crystal, space group, case, method, result, measured
BaSm2ZnO5, "Pnma, #62", -, DFT-r2SCAN, volume 14.6 Å3/atom, volume = 14.66 Å³/atom (diffraction)
PrNiO3, "R-3c, #167", -, r2SCAN+U, bulk modulus B_0 180 GPa, -
Tl3RhPa2Se6, "C2/m, #12", -, r2SCAN+rVV10, absolute value of the spin moment μ_S at the Pa site (SOC included) 0.50 μ_B; spin contribution to the total magnetic moment with SOC 1.18 μB per formula unit, -
TaMo2Te2Se4, "P3m1, #156", -, r2SCAN+rVV10, Ta 5d projected DOS at the Fermi level (states/eV per Ta atom) 0.75; Mo 4d projected DOS at the Fermi level (states/eV per Mo atom) 0.008; Te 5s projected DOS at the Fermi level (states/eV per Te atom) 0.001; Te 5p projected DOS at the Fermi level (states/eV per Te atom) 0.28; Se 4p projected DOS at the Fermi level (states/eV per Se atom) 0.004, -
AgAl2Te4, "P-42m, #111", -, r2SCAN+rVV10, nearest-neighbour Al–Te distance 2.62 Å; nearest-neighbour Ag–Te distance 2.76 Å, -
HgFe2S2, "I4/mmm, #139", -, r2SCAN+rVV10, nearest-neighbour Fe–S distance 2.29 Å; nearest-neighbour Hg–S distance 3.64 Å, -
Ti5Ge3, "P63/mcm, #193", -, DFT-r2SCAN, real relative permittivity (n² − k²) at 633 nm 1.3; ε_2 at 633 nm 23, -
Ac4RhPtBr2, "P2/m, #10", -, r2SCAN+rVV10, electric field gradient V_zz at Rh -4.26 ×10²¹ V/m²; asymmetry parameter η of the Rh EFG tensor 0.16, -
WNi6Ag, "P4/mmm, #123", -, DFT-r2SCAN, elastic shear modulus 94.3 GPa; E-modulus 247 GPa; Poisson's ratio σ 0.31; ρ 11.3 g/cm^3; bulk modulus B 216 GPa; Ranganathan–Ostoja-Starzewski anisotropy index 0.61, -
Na4Y3MnS8, R-3m, -, DFT-r2SCAN, volume 21.7 Å3/atom, -
V3CrIr6, "P21/m, #11", 193Ir nuclear gamma resonance (NGR) spectrum, DFT-r2SCAN, mean isomer shift δ with respect to metallic iridium 0.99 mm/s, -
SrNiHf2N4, "Cmcm, #63", -, DFT-r2SCAN, electronic density of states N(E_F) with SO coupling 0.12 per eV per atom, -
Sr3Pd2Ge4, "C2/m, #12", -, DFT-r2SCAN, real relative permittivity (n² − k²) at 633 nm 4.0; ε_2 at 633 nm 11, -
Pd7Sn, "Fm-3m, #225", -, DFT-r2SCAN, unscreened plasma frequency 3.54 eV; rms band velocity at the Fermi level 2.67 ×10⁵ m/s; electrical resistivity times electron MFP 12.2 ×10⁻¹⁶ Ω m², -
CaAu2GaAl, "P4/nmm, #129", -, DFT-r2SCAN, mean net atomic charge of Ca from Bader analysis 1.45 e; mean net atomic charge of Au from Bader analysis -1.73 e; mean net atomic charge of Ga from Bader analysis 0.33 e; mean net atomic charge of Al from Bader analysis 1.66 e, -
Sc3NiPd2Ga3, P-62m, -, DFT-r2SCAN, magnitude of the Ni quadrupole coupling constant 16.5 MHz; highest pure quadrupole resonance frequency of nickel 8.25 MHz; electric field gradient V_zz at Pd 16.0 ×10²¹ V/m²; asymmetry parameter η of the Pd EFG tensor 0.00; magnitude of the Pd quadrupole coupling constant 255 MHz; highest pure quadrupole resonance frequency of palladium 76.6 MHz, -
ZrMnRh2, "Fm-3m, #225", -, DFT-r2SCAN, magnetization M 1.22 μ_B/atom, -
Li8La7Ge10, Cmmm, -, DFT-r2SCAN, bulk modulus B_0 60 GPa, -
Ti2TaPt9, P4/mmm, -, DFT-r2SCAN, absolute value of the spin moment μ_S at the Ti site (SOC included) 0.27 μ_B, -
YRh5Si2, "Immm, #71", -, DFT-r2SCAN, ΔH_f -0.83 eV/atom, -
TlAgThCl6, "P-31c, #163", -, DFT-HSE06, calculated electronic band gap 4.79 eV, -
Sr2Ag5Ga4, Fmmm, -, DFT-r2SCAN, volume 21.8 Å3/atom, -
C15H11ClO4, P21, -, r2SCAN+rVV10, electric field gradient V_zz at Cl 34.9 ×10²¹ V/m²; asymmetry parameter η of the Cl EFG tensor 0.16; magnitude of the Cl quadrupole coupling constant 69.0 MHz; highest pure quadrupole resonance frequency of chlorine 34.6 MHz, -
Sr3Mg7In4, "C2/m, #12", -, DFT-r2SCAN, average atomic basin volume of strontium from Bader analysis 22.1 Å³; average atomic basin volume of magnesium from Bader analysis 14.0 Å³; average atomic basin volume of indium from Bader analysis 56.3 Å³, -